- GaBAs2 (R3m), (0001) biaxial strain, ε = -2.25%: MACE-MPA-0+D3(BJ) (machine-learned potential) cell volume per atom 17.6 Å³ per atom
- SrGaGeH (P3m1): PBE cell volume per atom 20.0 Å³ per atom
- Ca3BN3 (P4/mmm), -1.2% biaxial strain in the (001) plane: PBE+rVV10L cell volume per atom 14.4 Å³ per atom; vs lab value: unstrained Ca3BN3 (P4/mmm): volume 14.78 Å³/atom (diffraction)
- zinc blende AlP (F-43m): GFN1-xTB (tight binding) cell volume per atom 21.5 Å³ per atom
- Zr3CN2 (P-3m1): r2SCAN+D3(BJ) cell volume per atom 12.3 Å³ per atom
- B2 SrCd: MACE-MPA-0 (machine-learned potential) cell volume per atom 33.9 Å³ per atom; vs lab value: volume 32.07 Å³/atom (diffraction)
- NbSiC2 (P-4m2): PBEsol cell volume per atom 12.2 Å³ per atom
- GaCuS2 (P3m1): PET-OMAD-S (machine-learned potential) cell volume per atom 16.7 Å³ per atom; vs lab value: GaCuS2 (I-42d): volume 18.75 Å³/atom (diffraction)
- cubic ZnTe, external pressure of 1.5 GPa: LDA cell volume per atom 26.0 Å³ per atom; vs lab value: ZnTe (F-43m) at ambient pressure: volume 28.08 Å³/atom (diffraction)
- InAlN2 (P3m1): r2SCAN cell volume per atom 12.9 Å³ per atom
- alpha-B (R-3m): PET-OMAD-S (machine-learned potential) cell volume per atom 7.2 Å³ per atom; vs lab value: volume 7.32 Å³/atom (diffraction)
- rock-salt LaS (Fm-3m), +1% biaxial strain in the (001) plane: optB88-vdW cell volume per atom 26.1 Å³ per atom; vs lab value: unstrained LaS (Fm-3m): volume 25.08 Å³/atom (diffraction)